We ran PBEsol on ordered ZnS0.5Se0.5 (P3m1) and found that its computed smallest direct gap is 1.400 eV.
We ran HSE06@PBE on BaPbHf2O6 (P4/mmm) and found that its computed smallest direct gap is 4.969 eV.
When half-Heusler yttrium platinum antimonide is calculated with PBE0, the computed smallest direct gap is 1.698 eV. When it is measured, the band gap is 0.16 eV (high-temperature resistivity).
When TiZr2SiO8 (Cmmm) (-3% uniaxial deformation along [100]) is calculated with PBE, the computed smallest direct gap is 1.693 eV.
We ran WC on an ultrathin sheet of indium monotelluride and found that its computed smallest direct gap is 1.706 eV.
When HfSiC2 (P63mc) is calculated with PW91, the computed smallest direct gap is 1.073 eV.
We ran HSE06@PBE on ordered MoS1.75Se0.25 (P3m1) (under biaxial strain of -4.5% in the (0001) plane) and found that its computed smallest direct gap is 1.992 eV.
When GaB2Sb3 (Cc) is calculated with HSE06@PBE, the computed smallest direct gap is 1.410 eV.